DFT results

r2SCAN predicts that Ba₄Pd₃Si₁₆As₄ (P4̄3n) has an atomic volume of 21.1 A^3/atom.

r2SCAN+rVV10 predicts that digallium pentatelluride (Ga₂Te₅) (C2/m) has a density of 5.76 g/cc, a formation energy ΔEcp relative to the most competing phases of 7 meV/atom and a cohesive energy of 2.94 eV/atom. When Ga2Te5 (tetragonal, I4/m) is measured, the density is 5.85 g/cm³ (single crystal, directly measured density).

r2SCAN gives Ti5Ta7C8 (R3m) a magnetic moment of 0.00 Bohr magnetons per atom.

r2SCAN predicts that an ilmenite nickel titanium trioxide(011̄5) slab has an E_surf of 1.22 J/m2.

r2SCAN gives RbBaYWO6 (P42/mmc) a lattice contribution to the thermal conductivity at 300 K, maximized over direction (Boltzmann equation, r2SCAN functional) of 4.13 W/m·K.

r2SCAN predicts that LiLaZn₁₂ (Fm3̄c) has a magnetic moment of 0.00 Bohr magnetons per atom.

r2SCAN predicts that ordered Pt₄IrTe₁.₅Se₈.₅ (Pm) has a B0 of 45 GPa.

HSE06 predicts that ordered GeSe₀.₅S₀.₅ (Pmc2₁) has a calculated minimum vertical gap between the valence and conduction bands of 1.70 eV. When GeSe0.5S0.5 (alloy, Pnma) is measured, the smallest direct gap is 1.38 eV (polarised absorption and photoreflectance).

r2SCAN+rVV10 gives In₂SbTe (P4/mmm) a density of 6.98 g/cc, a formation energy ΔEcp relative to the most competing phases of 67 meV/atom, a cohesive energy of 2.90 eV/atom and a density of states at the Fermi level of 0.30 per eV per atom.

r2SCAN+rVV10 predicts that NaCl-type yttrium monotelluride has an atomic volume of 28.9 A^3/atom. As measured, it has a volume of 28.57 Å³/atom (diffraction).

a fit to the RPA's screening (on r2SCAN's bands) gives ZnBeS₂ (P4̄m2) a screening parameter μ of 1.31 Å⁻¹.

r2SCAN gives ScInSe2 (R-3m) an atomic volume of 25.5 A^3/atom.

r2SCAN predicts that Pd₆Zn₇ (Immm) has a modulus of elasticity in shear of 56 GPa and a Young's modulus of 150 GPa.

isotropic Eliashberg theory in PBEsol gives Co₃BeSi₄ (R3̄m) an isotropic Eliashberg Tc of 0.2 K.

HSE06 predicts that MgAl₂P₂S (P6₃mc) has a magnetic moment of 0.00 Bohr magnetons per atom.

r2SCAN+rVV10 predicts that CdSnAsP (I2₁2₁2₁) has a calculated band-gap energy of 0.40 eV.

r2SCAN gives Ge₂N₂Te (Cmc2₁) an atomic volume of 18.5 A^3/atom.

r2SCAN gives Mg₂PdZnGe₂ (P4̄m2) an atomic volume of 17.5 A^3/atom.

r2SCAN, averaged at 300 K, over all directions predicts that ordered Sn₀.₂₅Ge₀.₇₅O₂ (Immm) has an average effective mass of holes of 1.46 m_0.

r2SCAN with the gap of HSE06, with independent particles gives NbSbO₄ (Pna2₁) a maximum refractive index over all polarization directions at a wavelength of 450 nm of 2.52.

r2SCAN gives HfAl₄C₄ (P6₃mc) (temperature: 300) a lattice contribution to the thermal conductivity at 300 K, maximized over direction (Boltzmann equation, r2SCAN functional) of 23.30 W/m·K, a κL (avg., isotopically pure, 300 K, r2SCAN-BTE) of 18.24 W/m·K, a four-phonon contribution to the total scattering rate of heat-carrying phonons at 300 K (BTE, r2SCAN) of 3.4 %, a κ-weighted median phonon MFP (r2SCAN, BTE, 300 K) of 29.6 nm, a lattice thermal conductivity along the a axis at 300 K from the Boltzmann transport equation with r2SCAN of 23.30 W/m·K and a κ_lat,b (300 K, BTE, r2SCAN) of 23.30 W/m·K.

r2SCAN predicts that ordered Nb₃Ga₀.₅Al₀.₅ (Pm3̄) has an atomic volume of 17.3 A^3/atom.

r2SCAN+rVV10 predicts that KTlGa₂Te₃ (P2/m) has a lattice thermal conductivity along the a axis at 300 K from the Boltzmann transport equation with r2SCAN of 0.47 W/m·K, a κ_lat,b (300 K, BTE, r2SCAN) of 0.42 W/m·K, a lattice contribution to the c-axis thermal conductivity at 300 K from Boltzmann transport theory at the r2SCAN level of 0.42 W/m·K, a κ-weighted median phonon MFP (r2SCAN, BTE, 300 K) of 14.9 nm, a κL (avg., isotopically pure, 300 K, r2SCAN-BTE) of 0.44 W/m·K and a four-phonon contribution to the total scattering rate of heat-carrying phonons at 300 K (BTE, r2SCAN) of 17.9 %.

OFR2 gives Fe3Sn (P63/mmc) a density of 8.74 g/cc and a density of states at the Fermi level of 0.51 per eV per atom.

r2SCAN predicts that LiAl₂AsS₂ (I4̄m2) has a formation energy per atom of -1.15 eV/atom.

r2SCAN+rVV10 predicts that an Y₃C(015) slab (Immm) has a work function φ of 3.35 eV.

HSE06+D3 predicts that mercury(II) selenide (HgSe) (Pnma) has a magnetic moment of 0.00 Bohr magnetons per atom.

r2SCAN gives LaScGe (P4/nmm) a site magnetic moment (max.) of 0.51 μ_B, a μ0M of 0.26 T, an absolute DOS spin polarization at EF of 13 % and a magnetic energy difference ΔE = E_other − EFM (lowest-energy other order) of 27 meV per magnetic atom.

r2SCAN predicts that ordered ReSe₀.₅S₁.₅ (Imm2) has a highest directional κL at 300 K (r2SCAN+vdW) of 23.9 W/m·K.

r2SCAN gives Hg₂Mo₂As₃PSe₄ (Pm) an ε_elec from r2SCAN of 14.26.

r2SCAN+rVV10 predicts that Ir₂Te₅ (Pnnm) has a calculated band-gap energy of 0.00 eV.

r2SCAN gives Ru₃Ir (P6₃/mmc) a R(58.4 nm) from TDDFT of 33.4 %, a R(30.4 nm) from TDDFT of 1.35 %, a TDDFT absorption depth at 58.4 nm of 3.5 nm and a TDDFT absorption depth at 30.4 nm of 17.6 nm.